Computed values

Cs2BiCl5 [C2/m] | r2SCAN+rVV10 | formation energy from the elements: -1.9 eV atom⁻¹
LiAgAl2S4 [Pc] | r2SCAN+rVV10 | formation energy from the elements: -1.2 eV atom⁻¹
ZrPtSn [F4̄3m, no. 216] | DFT-r2SCAN | formation energy from the elements: -1.2 eV atom⁻¹
NbW₇O₂₄ [P1, no. 1] | DFT-r2SCAN | formation energy from the elements: -2.3 eV atom⁻¹
Ba2PdO3 [Immm] | DFT-r2SCAN | formation energy from the elements: -2.2 eV atom⁻¹
Ac₆CoIn₂ [Immm, no. 71] | DFT-r2SCAN | formation energy from the elements: -0.2 eV atom⁻¹
delafossite AgAlO2 [R-3m] | r2SCAN+rVV10 | formation energy from the elements: -2.2 eV atom⁻¹
AgHgSbSe₂S [Cmc2₁, no. 36] | r2SCAN+rVV10 | formation energy from the elements: -0.2 eV atom⁻¹
MoN [R3̄m, no. 166] | DFT-r2SCAN | formation energy from the elements: -0.4 eV atom⁻¹; vs lab value: MoN (phase not stated): formation enthalpy -17 kcal/mol
Cs₂GeF₆ [Fm3̄m, no. 225] | r2SCAN+rVV10 | formation energy from the elements: -3.1 eV atom⁻¹
Rb₂B₂S₃O₁₃ [C2, no. 5] | DFT-r2SCAN | formation energy from the elements: -1.9 eV atom⁻¹
Na5V4O8 [P-3m1] | DFT-r2SCAN | formation energy from the elements: -2.2 eV atom⁻¹
LiScSe2 [P-3m1] | HSEsol | formation energy from the elements: -1.8 eV atom⁻¹
KAgFeTe₂ [I4̄m2, no. 119] | r2SCAN+rVV10 | formation energy from the elements: -0.4 eV atom⁻¹
La₂Ni₅C₃ [P4/mbm, no. 127] | DFT-PBE | formation energy from the elements: -0.3 eV atom⁻¹
MnP-type RhGe, no spin | DFT-r2SCAN | formation energy from the elements: -0.6 eV atom⁻¹; vs lab value: RhGe (Pnma): formation enthalpy -113.8 kJ/mol (direct synthesis calorimetry)
CeCo₂Si₂ [I4/mmm, no. 139] | DFT-PBE | formation energy from the elements: -0.8 eV atom⁻¹
ThPt₂ [Cmcm, no. 63] | DFT-r2SCAN | formation energy from the elements: -1.1 eV atom⁻¹
Fe₂V₂O₇ [P1̄, no. 2] | DFT-r2SCAN | formation energy from the elements: -2.2 eV atom⁻¹
PtI₂ [P1̄, no. 2] | r2SCAN+rVV10 | formation energy from the elements: -0.1 eV atom⁻¹; vs lab value: PtI2 (phase not stated): formation enthalpy -16.7 kJ/mol (298 K)
CsTl2MnS4 [Amm2] | DFT-PBE | formation energy from the elements: -0.6 eV atom⁻¹
Cs₂NaLiBr₄ [P4/mmm, no. 123] | r2SCAN+rVV10 | formation energy from the elements: -1.8 eV atom⁻¹
Na₂BaSe₂ [P3̄m1, no. 164] | r2SCAN+rVV10 | formation energy from the elements: -1.7 eV atom⁻¹
CdNi(CN)2 [P31m] | r2SCAN+rVV10 | formation energy from the elements: 0.3 eV atom⁻¹